| Compound | Space group | Case | Theory | Mean atomic volume [Å3/atom] | measured |
|---|---|---|---|---|---|
| ordered Ga$_{1.25}$Al$_{0.75}$NAs | R3m | - | GGA-PBEsol | 16.4 | - |
| C8H6N2S6 | P21/c | at 1 GPa | r²SCAN+D3(BJ)-ATM | 12.6 | C8H6N2S6 (P21/c) at ambient pressure: volume = 13.60 Å³/atom (150 K, diffraction) |
| Pd$_4$Cu$_3$Pb | I4/mmm | - | GGA-PBEsol | 14.4 | - |
| Ge7S2SeTe4 | R3m | -0.8% biaxial strain in the (0001) plane | r²SCAN | 25.1 | - |